Computed values

formula & symmetry & system & functional & remark & atomic volume [Å^3/atom] & experiment \\
\hline
Al1 O3 Si1 & P-31m & +1.5% biaxial strain parallel to (0001) & PET-MAD-S 1.6 (machine-learned potential) & - & 11.0 & - \\
Ge3 Ni1 Pt2 Ti2 Zr1 & Imm2 & - & GGA-PBEsol & - & 17.0 & - \\
C1 Cd1 Cl1 K1 O3 & P-6m2 & - & DFT-LDA & - & 15.7 & - \\
Ni1 O6 S1 Sr1 & P312 & - & GGA-PBEsol & - & 11.4 & - \\
SnMg2F6 & P-62m & -1% uniaxial strain along [0001] & GGA-PBEsol & - & 13.5 & - \\
Mg2CdGeS4 & Cm & +1% biaxial strain in the (001) plane & r2SCAN+rVV10 & - & 19.1 & - \\
Hf1 Pb1 Se3 & Pm-3m & - & HSE06 hybrid DFT & - & 27.4 & - \\
Bi1 Lu2 N1 & P4/nmm & - & r2SCAN meta-GGA & - & 21.9 & - \\
Mo12IrRh3 & Fm-3 & - & GGA-PBEsol & - & 15.0 & - \\
Sc2AsSb & Imma & - & GGA-PBEsol & - & 22.2 & - \\
Ag1 Cu1 & P4/mmm & - & EAM (force field) & doubtful: it relaxed to a cell whose proportions differ from the given one's by over 8% & 14.6 & - \\
Ba1 Cl8 Sr1 Zn2 & I-4 & - & GGA-PBEsol & - & 25.9 & - \\
Cr2 N5 Nb2 V1 & R3m & - & MACE-MPA-0 (machine-learned potential) & - & 9.4 & - \\
C6H6AlIO2 & P-1 & - & rVV10 & - & 12.2 & - \\
Mg2 S3 Te2 Zn3 & R3m & - & GGA-PBEsol & - & 24.0 & - \\
Ba1 Ge4 Ni2 Sr1 Zn2 & C222 & - & HSE06 hybrid DFT & - & 19.5 & - \\
Al1 Ga6 La1 & P4/mmm & uniaxial strain ∥ [110]: +3% & r2SCAN meta-GGA & - & 20.0 & - \\
Ag1 Cs1 Na2 O2 & I4/mmm & - & DFT-LDA & - & 17.6 & - \\
Ag5 As1 Sc1 & P4/mmm & -1% biaxial strain parallel to (001) & DFT-LDA & - & 18.1 & - \\
Co1 Cu1 O4 V1 & Cmcm & - & PBE+U & - & 11.4 & - \\
Al2 Mg1 Se4 & R-3m & - & r2SCAN+D3(BJ) & - & 23.8 & - \\
Co2 Hg1 Rh1 Sc4 & R-3m & - & GGA-PBEsol & - & 16.6 & - \\
Au3Mg & I4/mmm & - & r2SCAN meta-GGA & - & 17.3 & Au3Mg (Cmcm): volume = 16.92 Å³/atom (diffraction) \\
Mg6TiO8 & Fm-3m & +1% uniaxial strain along [001] & HSE06 hybrid DFT & - & 10.0 & - \\